First-principles data

orthorhombic CrMoO₄ [Cmmm] by r2SCAN meta-GGA => volume 10.4 Å³/atom
trigonal SrZn₂N₂ [P3̄m1] by HSE06 hybrid DFT => calculated least direct gap 1.65 eV, density 6.09 g/cm³, energy above competing phases 5 meV/atom; vs lab value: band gap = 1.6 eV (powder)